How well do first-principles methods describe 6H-perovskite Ba3YIr2O9?

Volume
- lab: 14.62 Å³/atom (diffraction)
- calculated, DFT-r2SCAN: 14.54 Å³/atom